How well do first-principles methods describe K2MoO2(P2O7) (C2/c)?

### Volume
| source | value | notes |
|---|---|---|
| r2SCAN | 15.09 Å³/atom | calculated |
| expt. | 15.22 Å³/atom | 293 K, diffraction |